{"formula": "HfSiO₄", "sg": "Cmmm", "xc": "PET-MAD-S 1.6 (machine-learned potential)", "average volume per atom [Å3/atom]": 10.1, "experimental value": "HfSiO4 (I41/amd): volume = 10.73 Å³/atom (diffraction)"}
{"formula": "TlI3", "sg": "I4/mmm", "xc": "r2SCAN+D4", "remark": "doubtful", "electronic DOS in a window of about ±0.2 eV centered on the Fermi energy [states/eV per atom]": 0.576, "Fermi-surface average of v_F [10⁵ m/s]": 7.251}